Calculated properties

formula & symmetry & case & measured & theory & remark & result \\
\hline
Fe8Co5Pd3 & Cmm2 & +3% biaxial strain in the (001) plane, other dimensions held & - & PBE & - & density of states within about 0.4 eV of the Fermi energy 0.859 states/eV per atom; electron spin polarization in an energy window around EF -65.85 %; maximum atom-resolved spin moment 2.963 μ_B; strain energy 24.37 meV/atom; ⟨σ∥⟩ (tension positive) 9.926 GPa \\
m-hafnium dioxide & - & -1% uniaxial strain along [001] & unstrained HfO2 (P21/c): volume 11.53 Å³/atom (diffraction) & PET-MAD-S 1.6 (machine-learned potential) & - & mean atomic volume 11.5 Å^3/atom \\
PbCsBrCl₂ & P4/mmm, tetragonal & +1.5% uniaxial strain along [001] & - & PBEsol & - & mean transverse strain ε_trans -0.154 % \\
ScVIr₆B (scandium vanadium iridium boride) & F-43m, cubic & - & - & PBE & - & magnetic moment per atom 0.05 μ_B/atom \\
Ga₃In₄As₃Sb₄ & Cm, monoclinic & at 4.5 GPa & - & mBJ & - & computed Eg (direct) 0.825 eV \\
AlInPAs & P3m1, trigonal & +4.5% uniaxial strain along [11-20] & - & HSE06@PBE & - & computed Eg (direct) 1.077 eV \\
intermetallic Lu₂AgTl & Fm-3m, cubic & at 1.5 GPa & - & PBEsol & without LO-TO splitting & highest optical phonon frequency at Γ 108 cm^-1 \\
CrWO2 & P-6 & - & - & PBE & - & mean atomic volume 11.1 Å^3/atom \\